Simulation summary

Crystal, Space group, Case, Functional, Remark, Bulk modulus B_0 [GPa], measured
Sn₂ZrTiO₆, "P4/mmm, tetragonal", -, SevenNet-l3i5 (machine-learned potential), -, 162, -
TaNbO₄, "P2₁/c, monoclinic", -, MACE-MPA-0 (machine-learned potential), -, 232, -
Co₃Te₄, "Fd-3m, cubic", -, MACE-MPA-0 (machine-learned potential), -, 90, -
In₄TeSe₂S, "P3m1, trigonal", -, PET-OMat-S+D3(BJ) (machine-learned potential), -, 28, -
SnC, Fm-3m, -, PET-MAD-S 1.6 (machine-learned potential), -, 155, -
HgMgS2, P3m1, -, MACE-MPA-0 (machine-learned potential), -, 51, -
Mg₆S₃Te₂Se, "P31m, trigonal", -, PET-OMAD-S (machine-learned potential), -, 44, -
titania, "Fd-3m, cubic", -, DFT-r2SCAN, -, 117, "TiO2 (rutile, P42/mnm): bulk modulus 215.5 GPa (adiabatic, ultrasonic)"
SnSi₃, "R3m, rhombohedral", -, GFN1-xTB (tight binding), -, 74, -
Pt₂PdNiSi₄, "Pm, monoclinic", -, PET-OMat-S (machine-learned potential), -, 162, -
MgAg₂In, "Fm-3m, cubic", constrained to the MgAg₂Cd lattice, PET-OMat-S (machine-learned potential), -, 75, -
SrMgFeH₆, "F-43m, cubic", -, MACE-MPA-0+D3(BJ) (machine-learned potential), -, 66, -
MoTaW₂, "P4/mmm, tetragonal", -, DFT-PBEsol, -, 285, -
SnGe₂SiO₈, "Pmmm, orthorhombic", -, MACE-MPA-0 (machine-learned potential), -, 209, -
Hg₄TeSeS₂, "Cm, monoclinic", -, Stillinger-Weber (force field), -, 56, -
Mg2Zn5O7, R3m, -, MACE-MPA-0+D3(BJ) (machine-learned potential), -, 134, -
Li₂LaPb, "Fm-3m, cubic", -, DFT-PBEsol, -, 42, -
Ga2TeSe, P3m1, -, r²SCAN+D3(BJ), -, 26, -
Fe₂Co₃Ni₃, "P4mm, tetragonal", -, EAM (force field), -, 160, -
ZnMnAs, "P4/nmm, tetragonal", -, SevenNet-l3i5 (machine-learned potential), -, 90, -
AlBAs₂, "P-6m2, hexagonal", -, PBE+D3(BJ), -, 50, -
Ruddlesden–Popper Ba₃Zr₂O₇, -, -, DFT-r2SCAN, -, 130, -
In5ScN6, P31m, on the lattice of In5AlN6, DFT-PBEsol, -, 172, -
In₂GaPAs₂, "P3m1, trigonal", -, PET-MAD-S 1.6 (machine-learned potential), -, 61, -
GeSiO₄, "Cmmm, orthorhombic", -, rigid-ion Morse (force field), -, 295, -
SnGe₂S₃, "Cm, monoclinic", -, PET-OMAD-S (machine-learned potential), doubtful: it relaxed to a cell whose proportions differ from the given one's by over 8%, 45, -
L12 PdNi₃, -, -, PET-OMat-S (machine-learned potential), -, 188, -
NaMgAs, "P6₃/mmc, hexagonal", -, DFT-PBE, -, 27, -
ferrite (iron), -, -, DFT-r2SCAN, -, 185, bulk modulus 168 GPa
Al₄PAs₂Sb, "Cm, monoclinic", -, DFT-PBEsol, -, 69, -
niobium mononitride, "I4₁md, tetragonal", -, DFT-PBE, -, 314, "NbN (hexagonal epsilon-NbN, P63/mmc): bulk modulus 360 GPa (powder, synchrotron XRD in diamond-anvil cell)"
B2 PtAl, Pm-3m, -, DFT-r2SCAN, -, 206, -